DFT results

TiMoWReS8 (space group Pmm2)
functional: r2SCAN+D3(BJ)
atomic volume: 17.8 Å³/atom

Ni6In2BiSb (space group P2), neutral In vacancy (site 2 of 2), 30-atom cell
functional: DFT-LDA
density of states within about 0.4 eV of the Fermi energy: 0.709 states/eV per atom

Cd2ZnHgSe4 (space group Pc)
functional: PET-MAD-S 1.6 (machine-learned potential)
formation energy from the elements: -0.65 eV per atom

ordered InTe0.5Se0.5 (space group R3m), sheet, 3 layers thick
functional: HSE06@PBE
remark: doubtful
electron affinity: 4.15 eV

SnPtS2Se2 (space group Pm)
functional: r²SCAN
harmonic average of the effective mass of holes over crystal directions: 0.333 m0

CsCl-type IrAl, Al-site Ge, substitution level 1/16
functional: PET-OMAD-S (machine-learned potential)
substitution energy: 1.92 eV

L10 FePt (space group P4/mmm)
functional: LDA (VWN)
density of states within about 0.2 eV of the Fermi energy: 0.686 states/eV per atom
mean carrier speed at the Fermi energy: 4.850 10⁵ m/s
near-EF spin polarization: -28.89 %
largest single-site spin moment (m_max): 2.806 μ_B
experimental value: ordered moment = 2.8 μB (for Fe, by neutron diffraction, on a bulk sample)

CdTe (110) surface, 13.8 Å thick film
functional: HSE06@PBE
calculated bandgap: 1.94 eV
experimental value: bulk CdTe (sphalerite, F-43m): band gap = 1.5 eV (at Γ)

MoVS3Se (space group P3m1), vanadium-site Bi, substitution level 1/4
functional: PBE+D3(BJ)
a-axis lattice constant: 3.270 Å
unit-cell edge length c: 11.92 Å
⟨dNN⟩ (dopant site, 6-fold coordination): 2.632 Å
relative variation of the volume per atom: 5.755 %

HfPtS2Se2 (space group Pm)
functional: GLLB-SC
harmonic average of the effective mass of holes over crystal directions: 1.012 m0

Hf2Ta3C5 (space group C2/m), neutral Ta vacancy (site 1 of 2), 30-atom cell, from the pure elements
functional: r²SCAN
remark: doubtful: it includes the strain energy of another functional's geometry
formation enthalpy: 6.87 eV

LaB5C (110) surface (space group P4mm), 8.8 Å thick film
functional: GGA-PBE
E_vac − EF: 4.66 eV

Ni (space group Fm-3m), (110) surface, 11.0 Å film
functional: GGA-PBEsol
E_vac − EF: 4.65 eV
experimental value: work function = 5.04 eV (fcc, single crystal, (110) face, photoemission)

CuGaSTe (space group R3m), neutral Cu-on-Ga antisite defect, relative to the pure elements, supercell of 28 atoms
functional: vdW-DF-cx
remark: doubtful: it includes the strain energy of another functional's geometry
formation enthalpy: 0.96 eV

WMoS2Te2 (space group Cm)
functional: rev-vdW-DF2
atomic volume: 22.2 Å³/atom

orthorhombic PdS2 (space group Pbca), sheet, 2 layers
functional: optB88-vdW
calculated direct gap Eg,dir: 1.192 eV

NbMoAs4 (100) surface (space group C2/m), 4.2 Å thick film
functional: r2SCAN+rVV10
E_vac − EF: 4.36 eV

NaLiTaNbO6 (space group R3)
functional: GW (G0W0@PBE)
calculated bandgap: 4.70 eV

SnGe3 (space group P3m1)
functional: PET-OMat-S (machine-learned potential)
atomic volume: 27.1 Å³/atom

TiSn2S3Se3 (space group R3)
functional: r2SCAN+rVV10
calculated direct gap Eg,dir: 0.761 eV

YTaMo4 (space group F-43m)
functional: PW91
density of states within about 0.4 eV of the Fermi energy: 0.626 states/eV per atom

Sb4Se3Te3 (space group C2/m), (010) surface, 8.3 Å film
functional: GGA-PBEsol
electron affinity: 4.09 eV

TiTaW2 (010) surface (space group Cmm2), 6.8 Å thick film
functional: EAM (force field)
E_surf: 2.08 J m-2

CdZn2Se3 (11-20) surface (space group P3m1), 6.1 Å thick film
functional: DFT-LDA
valence band maximum below the vacuum level: 5.82 eV

Ga2AlP2As (space group P3m1), neutral As-on-Ga antisite defect (next to 3 As and 1 P), supercell size: 24 atoms
functional: GGA-PBE
average displacement of first-nearest-neighbor atoms away from the defect site: 0.141 Å
greatest distance moved by any host atom: 0.271 Å

CsNa3O2 (space group C2/m), (100) surface, 6.7 Å film
functional: GGA-PBEsol
electron affinity: 1.38 eV

ordered Hf0.5Ti0.5N (space group Pmmn), Ti-site vanadium, substitution level 1/8
functional: GGA-PBE
density of states within about 0.4 eV of the Fermi energy: 0.377 states/eV per atom

HfZr2TiN2 (space group Amm2)
functional: PET-OMAD-S (machine-learned potential)
atomic volume: 14.6 Å³/atom

MgZnSi2O6 (space group R3)
functional: MACE-MPA-0 (machine-learned potential)
G_VRH: 89.53 GPa
E_VRH: 230.1 GPa
second-order elastic constant C11: 392.2 GPa
second-order elastic constant C12: 142.0 GPa
second-order elastic constant C13: 71.86 GPa
second-order elastic constant C33: 288.1 GPa

SiGeN2O (space group Cc)
functional: GGA-PBE
energy relative to the composition-weighted average of Ge2N2O and Si2N2O in their Cmc21 forms: 2.185 meV/atom

Mg2ZnS3 (space group P-3m1), Al substituting for Zn, 1 in 4
functional: PBE+D3
remark: doubtful
net spin magnetisation per cell: 0.327 μ_B
largest single-site spin moment (m_max): 0.088 μ_B

HfZrSi2O8 (space group I-4m2), neutral Si vacancy (site 2 of 2), 36-atom cell
functional: DFT-LDA
net spin magnetisation per cell: 4 μ_B
largest single-site spin moment (m_max): 0.798 μ_B